compound; symmetry; case; experiment; method; result
CsDySb₂Te₅(101) surface; Pnma; -; -; r²SCAN+rVV10; specific surface energy 0.37 J m⁻²
magnesium silicon arsenide; Pna2₁; start: r²SCAN; MgSiAs2 (I-42d): band gap 1.83 eV; GW (G₀W₀@r²SCAN); theoretical band gap 2.41 eV
AsTe2; P21/c; -; -; hybrid DFT (HSE06); theoretical E_g^dir 1.12 eV
Co₃FeSi₈; Pm3̄m; spin-orbit: if heavy; -; DFT (r2SCAN); "logarithmic average phonon frequency ω_log in r2SCAN, including any spin-orbit correction 23.1 meV; clean-limit λ_L (r2SCAN, SOC-corrected where applicable) 44 nm; coherence length ξ of the defect-free superconductor from r2SCAN, with any correction for spin-orbit interaction 87 nm; spread of the SC gap Δ(k) over the FS (r2SCAN, incl. any SOC correction) 44 %; λ × mean-squared phonon energy from r2SCAN (SOC correction included, if any) 575 meV²"